Simulation summary

## In3RuMg2 (space group R-3m)
DFT-r2SCAN results
density of states within about 0.4 eV of the Fermi energy: 0.397 states/eV per atom
ω_max(Γ) of the simulation cell: 264.9 cm-1

## InSnSb2 (space group R-3m)
LAK results
remark: doubtful
density of states within about 0.2 eV of the Fermi energy: 0.526 states/eV per atom

## GaAsSSe3 (space group P1)
PET-MAD-S 1.6 (machine-learned potential) results
Hill-averaged shear modulus GH: 13.66 GPa
Hill-averaged Young's modulus: 33.58 GPa
Hill-averaged Poisson ratio: 0.229
longitudinal wave speed cL in a polycrystal: 3.021 km/s
transverse elastic wave velocity in the polycrystal: 1.791 km/s
Debye temperature ΘD from the average sound velocity: 197.2 K

## InCoSb (space group F-43m)
DFT-r2SCAN results
density of states within about 0.2 eV of the Fermi energy: 0.634 states/eV per atom
mean Fermi velocity ⟨vF⟩: 5.086 10⁵ m/s
direction-averaged ωp: 4.747 eV
bulk resistivity × MFP, directional mean: 11.55 10⁻¹⁶ Ω m²

## PdTa2Si2 (space group Immm), at the lattice parameters of Zr2PdSi2
DFT-r2SCAN results
average distance from each atom to its closest neighbor: 2.550 Å
mean distance d_avg of the 15 nearest atoms from the Ta site: 3.097 Å

## W2NbTaC2 (space group P3m1)
PBEsol+DMFT results
maximum long-time d-shell magnetic moment in the paramagnetic phase: 0.024 Bohr magnetons
maximum equal-time d-shell moment: 1.681 Bohr magnetons
quasiparticle mass renormalisation: 1.019

## Zr2CuAs4 (space group P-4m2)
HSE12s+SOC results
mean atomic volume: 18.5 A^3/atom

## Ac4Se3SBr4 (space group I-42m)
PET-OMat-S (machine-learned potential) results
bulk modulus B0: 42 GPa

## CuRuZr4 (space group Cmmm), -0.5% biaxial strain parallel to (100)
DFT-PBEsol results
wavenumber of the lowest-lying optical phonon at the Brillouin zone centre (negative if imaginary): 91.36 cm-1

## Al2Ga2P3Sb (space group C2), external pressure of 6 GPa
DFT-HSE06 results
remark: without LO-TO splitting
ω_max(Γ): 481 cm-1

## MoCs2OCl5 (space group I4mm)
DFT-HSE06 results
mean atomic volume: 31.8 A^3/atom

## L12 Zn3Ti
DFT-PBEsol results
bulk modulus B0: 118 GPa

## InAu3Sb2 (space group I4/mmm)
WC results
density of states within about 0.2 eV of the Fermi energy: 0.421 states/eV per atom

## HfTi2Se6 (space group R-3)
rVV10 results
wavenumber of the lowest-lying optical phonon at the Brillouin zone centre (negative if imaginary): 63.39 cm-1

## WTaSi2 (space group P-6m2), on the lattice of WMoSi2
DFT-r2SCAN results
average distance from each atom to its closest neighbor: 2.489 Å
mean distance d_avg of the 6 nearest atoms from the Ta site: 2.559 Å

## ZnP2 (space group I4122)
SOGGA results
mean atomic volume: 17.7 A^3/atom
experimental value: ZnP2 (P41212): volume 19.99 Å³/atom (diffraction)

## AlN, under uniaxial strain of -2% in the [0001] direction
DFT-HSE06 results
theoretical Eg: 5.60 eV
experimental value: unstrained AlN (hexagonal, P63mc): band gap 6.28 eV (0 K)

## CaIrAl4Si2 (space group P4/mmm)
DFT-PBEsol results
bulk modulus B0: 100 GPa

## Ag2SrS2 (space group P-3m1)
HSE12s results
theoretical lowest direct bandgap: 1.974 eV

## InS3 (space group P1)
r2SCAN+D3(BJ) results
mean atomic volume: 25.1 A^3/atom

## Ga5P2AsBi2 (space group C2)
PBE0 results
mean atomic volume: 24.8 A^3/atom

## Al3ZnCa2 (space group R-3m)
DFT-r2SCAN results
ρab (phonon-limited, 300 K): 12.15 μΩ·cm
phonon resistivity ρph parallel to c at room temperature: 15.54 μΩ·cm
electron-phonon coupling constant λ: 0.426
electron MFP at room temperature: 8.674 nm

## Sn7C (space group P-43m)
PET-OMAD-S (machine-learned potential) results
longitudinal wave speed cL in a polycrystal: 3.571 km/s
transverse elastic wave velocity in the polycrystal: 1.733 km/s
Debye temperature ΘD from the average sound velocity: 188.6 K

## W3Te (space group Pm-3n), on the lattice of Nb3Te
r2SCAN-L results
density of states within about 0.2 eV of the Fermi energy: 0.683 states/eV per atom

## RbH (space group R3m), at the lattice parameters of CsH
DFT-r2SCAN results
wavenumber of the lowest-lying optical phonon at the Brillouin zone centre (negative if imaginary): 31.94 cm-1
direction-averaged optical dielectric constant: 2.525
mean long-wavelength refractive index: 1.589
optical anisotropy Δn (ne − no): 0.013

## CaMg2Ag2 (space group I4/mmm), +2% biaxial strain in the (100) plane, other dimensions held
PBEsol+D3 results
density of states within about 0.2 eV of the Fermi energy: 0.497 states/eV per atom

## Si2CSn (space group Fmm2)
DFT-HSE06 results
theoretical Eg: 0.49 eV

## Pb2Sn2SSe3 (space group R3m)
DFT-r2SCAN results
remark: without LO-TO splitting
ω_max(Γ): 206 cm-1

## TiVGe2Si2 (space group F222)
DFT-PBEsol results
remark: without LO-TO splitting
ω_max(Γ): 375 cm-1

## GaAgTe2 (space group R-3m)
DFT-r2SCAN results
mean atomic volume: 24.8 A^3/atom
experimental value: GaAgTe2 (I-42d): volume 29.51 Å³/atom (diffraction)

## RbBeP (space group P63/mmc)
DFT-r2SCAN results
remark: without LO-TO splitting
ω_max(Γ): 586 cm-1

## In2ScLuN4 (space group P2/m)
DFT-r2SCAN results
hole conductivity effective mass (directional harmonic mean): 0.422 m₀